Computed values

Task: estimate the HSE06 result for Cd2GeSiAs4 (I-4, #82) (at 1.5 GPa).
Answer: lattice parameter a 5.912 Å, c lattice constant 11.04 Å, density ρ 5.381 g/cm^3, nearest-neighbor distance averaged over all atoms 2.431 Å, shortest Cd–neighbor distance in the first coordination shell 2.628 Å and distance from cadmium to the furthest atom in its first coordination sphere 2.634 Å

Q: What does PET-MAD-S 1.6 (machine-learned potential) give for Rb2Li4PSb (Pmm2, #25) (with the lattice vectors of Cs2Li4PSb)?
A: The min. optical phonon freq. at Γ (imag. as negative) is 38.74 cm-1.

Task: estimate the optB86b-vdW+U result for the sodium thallium iron telluride NaTlFe2Te4 (C2, #5).
Answer: calculated bandgap 0.00 eV

Task: estimate the r2SCAN result for the silver bismuth telluride Ag3BiTe4 (C2/m, #12) (remark: without LO-TO splitting).
Answer: highest optical phonon frequency at Γ 161 cm-1

Task: estimate the LDA result for CaCuSn (P4/nmm).
Answer: average DOS within approximately ±0.2 eV of the Fermi level 0.503 states/eV per atom

Q: What does AM05 give for SrAu2SiSSe3 (P1, #1)?
A: The reciprocal of the direction-averaged inverse hole effective mass is 0.427 m₀.

Q: What does PET-OMat-S (machine-learned potential) give for NaNiO2 (P21/c)?
A: The atomic volume is 10.2 Å^3/atom.
Measurements on NaNiO2 (C2/m) find a volume of 9.98 Å³/atom (diffraction).

Task: estimate the MACE-MPA-0 (machine-learned potential) result for the platinum nickel silicide PtNiSi (P3m1, #156) (+1.2% strain applied along the [1-100] axis).
Answer: atomic volume 13.8 Å^3/atom

Q: What does PBEsol give for the calcium gold copper silicide CaAuCuSi2 (I-4m2, #119) (with the lattice vectors of CaNiCuSi2)?
A: The phonon-induced electrical resistivity parallel to the basal plane at 300 K is 9.443 uOhm cm, the phonon-limited resistivity along the c axis at 300 K is 6.421 uOhm cm, the EPC constant λ is 0.239 and the electronic mean free path ℓ at 300 K is 16.66 nm.

Task: estimate the HSE06 result for BaNi3Ag2 (P6/mmm) (on the lattice of BaPt3Ag2).
Answer: average DOS within approximately ±0.2 eV of the Fermi level 0.295 states/eV per atom, electron spin polarization in an energy window around E_F -30.82 % and largest local magnetic moment (spin contribution) 0.806 μ_B

Task: estimate the DD-RSH-CAM result for TeICl (P1, #1).
Answer: calculated lowest direct band-gap energy E_dir 1.791 eV

Q: What does PBEsol give for MgTl2SiSe4 (I-42m, #121)?
A: The calculated lowest direct band-gap energy E_dir is 0.478 eV.